Nb (Im-3m) by PBE → volume 18 Å³ per atom [measured: volume 18.56 Å³/atom (diffraction)]
Mo2Ti (I4/mmm, tetragonal) by PBE → volume 16 Å³ per atom